First-principles data

HSE06 predicts that CaMoO3 (Pnma) has an atomic volume of 12 Å³/atom. Experiment gives it a volume of 11.84 Å³/atom (diffraction).
r2SCAN predicts that the (110) surface of Co2InGe (Fm-3m) has a surface energy per unit area of 0.9 J m-2.
r2SCAN predicts that MgSc6Si2S14 (P3) has a ρ of 3.06 g/cm³, an energy above the convex hull of competing phases of 109 meV atom⁻¹ and a cohesive energy per atom of 5.00 eV per atom.
r2SCAN+DMFT at 600 K gives tetravanadium heptoxide (V4O7) (No. 2) a fraction of states at the poorer edge of the gap from a single magnetic species in dynamical mean-field theory of 44 %.